Calculated properties

Q: What does PBEsol give for RbCu2Br3 [Cmcm, orthorhombic] (compare: mixture)?
A: The volume in PBEsol is 27.33 Å³ per atom and the formation energy in PBEsol is -0.754 eV per atom.

Task: estimate the r2SCAN result for CsHg2F3 [P4/mmm, tetragonal].
Answer: density 7.13 g/cm³, energy above competing phases 137 meV/atom and cohesive energy 2.43 eV/atom

Task: estimate the r2SCAN result for CaIr2In9 [P6/mmm, hexagonal].
Answer: magnetic moment 0.0 μB/atom

Task: estimate the r²SCAN+rVV10 result for Rb2CuVS4 [Fddd, orthorhombic].
Answer: volume 26 Å³/atom
Measurements on it find a volume of 26.55 Å³/atom (293 K, diffraction).

Q: What does r²SCAN+rVV10 give for Tl2SiSe3 [P-1, triclinic]?
A: The magnetic moment is 0.0 μB/atom.

Q: What does HSE06 give for Rb3AlAs2 [Ibam, orthorhombic]?
A: The computed least direct gap is 1.03 eV.

Q: What does r²SCAN+rVV10 give for CsPSO6 [P1, triclinic]?
A: The bulk modulus is 17 GPa.

Q: What does PBEsol+DMFT at 600 K, paramagnetic give for Mg3Mn4O8 [R-3m, rhombohedral] (double counting: following, kelvin: 600)?
A: The paramagnet's gap by DMFT is 3.0 eV, the paramagnet's largest lasting local moment along one axis by DMFT is 4.8 μB and the largest instantaneous local moment along one axis by DMFT is 4.84 μB.

Q: What does PBEsol give for Cs2SrF4 [Cmcm]?
A: The density is 4.36 g/cm³.

Q: What does r²SCAN+U give for Cd2MnI6 [Pm, monoclinic]?
A: The formation energy is -0.7 eV/atom.

Task: estimate the r2SCAN result for NpZrCN [P4/nmm, tetragonal].
Answer: bulk modulus 184 GPa

Q: What does r²SCAN+U give for LiFeIn2O5 [P3m1, trigonal]?
A: The magnetic moment is 0.0 μB/atom.

Task: estimate the r²SCAN+U result for manganese(IV) fluoride (MnF4) [C2, monoclinic] (remark: the magnetic order is undecided).
Answer: magnetic moment 0.6 μB/atom

Q: What does r²SCAN+U give for CaMnPd2O6 [C2/m, monoclinic]?
A: The formation energy is -1.4 eV/atom.

Task: estimate the PBE result for Cs2CrS2 [Ibam, orthorhombic].
Answer: density 3.82 g/cm³, energy above competing phases 62 meV/atom and cohesive energy 3.20 eV/atom

Task: estimate the HSE06 result for LiAlGeSe4 [I-4, tetragonal].
Answer: computed least direct gap 3.15 eV